At the HSE06 level, Cs2Cu4TiMoTe4Se4 (C2) shows a theoretical band gap of 1.10 eV. At the GW (G0W0 from r²SCAN) level, monoclinic Tl4TiS4 (No. 14) (start: r²SCAN) shows a theoretical band gap of 3.34 eV. According to r²SCAN+rVV10, cubic Sc3Ta3Os8Sn2 (No. 221) has a theoretical band gap of 0.00 eV. According to HSE06, orthorhombic Ba2PbO4 (No. 64) has a theoretical band gap of 2.58 eV. In the lab, Ba2PbO4 (tetragonal, I4/mmm) shows a band gap of 1.7 eV (powder).